Computed values

| compound | space group | theory | formation enthalpy [eV per atom] | lab value |
|---|---|---|---|---|
| SnSb2Te4 | R-3m | r2SCAN | -0.17 | formation enthalpy = -143.6 kJ/mol (powder, 298 K, EMF of concentration cells) |
| In3AsP2 | Cc, No. 9 | r2SCAN+rVV10 | -0.35 | - |
| LaTaON2 | Fmmm | r2SCAN | -2.21 | - |
| α-magnesium arsenide | - | r2SCAN | -0.80 | formation enthalpy = -421 kJ/mol, or -0.873 eV/atom (cubic) |
| Ba2CuGa | R3m, No. 160 | LDA | -0.23 | - |
| Co7Pd | Fm-3m | r2SCAN | 0.06 | - |
| Ba2GdNbO6 (barium gadolinium niobate) | I4/m, No. 87 | r2SCAN | -3.35 | - |
| Cd2ZnSe3 | Imm2, No. 44 | HSE06 | -0.79 | - |
| Ti6Sn2O | I4/mmm | r2SCAN | -0.89 | - |
| AgCdInSe3 | Cm | r2SCAN | -0.60 | - |
| BaMg9Cd2 | I4_1/amd, No. 141 | r2SCAN | -0.14 | - |
| Li2HfN2 | P-3m1, No. 164 | HSE06 | -1.25 | - |